Compound  Symmetry  System  Functional  V/N [Å³ per atom]  experimental value
Cs₂RbI₃  P-3m1, trigonal  -  mBEEF  57.7  -
Ag₂GaBTeSe₃  P1, triclinic  -  PBEsol  22.4  -
HfZrCo₂Zn  C2, monoclinic  -  HISS+SOC  15.2  -
CoPb2I6  C2/m  -  r2SCAN+rVV10  39.2  -
InGa₂N₂As  P3m1, trigonal  -  LDA  15.7  -
PtAsTe  Pmn2₁, orthorhombic  -  BLYP  24.5  -
NbMoRu  P4/nmm, tetragonal  -  HSE06  15.7  -
HgZn₂S₂Se  Imm2, orthorhombic  -  PBEsol  22.0  -
TaHfMo₂P₄  Amm2, orthorhombic  -  AM05  15.1  -
MAX-phase Nb₂GaC  -  -  WC  14.2  -
Cu₂ZnPbS₂Se₂  Fmm2, orthorhombic  -  HSE06  22.4  -
KAgH₃  I4/mmm, tetragonal  -  r2SCAN  13.6  -
K₂ThCu₂S₄  C2/m, monoclinic  at a pressure of 1.5 GPa  HSE06  22.6  -
CaRu₂GeAs  I4mm, tetragonal  -  vdW-DF3-opt1  17.8  -
zinc-blende SiGe  -  under biaxial strain of +2.4% in the (110) plane  MS2  22.2  -
YMn₂Cd  R3m, rhombohedral  -  MACE-MPA-0 (machine-learned potential)  20.1  -
Sn₄GeTe₅  R-3m, rhombohedral  -  r2SCAN  31.1  -
Ga₄GeSb₂Se  I-42m, tetragonal  -  PBEsol0  25.6  -
Fe₃GaGe₂  Cmmm, orthorhombic  -  r2SCAN+rVV10  14.4  -
TiHf2Nb3C3  R3  -  MACE-MPA-0 (machine-learned potential)  14.7  -
InAl₄As₄Sb  R3m, rhombohedral  -  PBEsol  25.1  -
LuCuO₂  R-3m, rhombohedral  under biaxial strain of +1% in the (10-10) plane  MS0  14.8  -
GaNbO₄  F-43m, cubic  -  optB86b-vdW  25.3  GaNbO4 (C2): volume = 12.59 Å³/atom (diffraction)
ZrOHI  R-3m, rhombohedral  at a pressure of 4 GPa  HSE06+D3(BJ)  14.2  -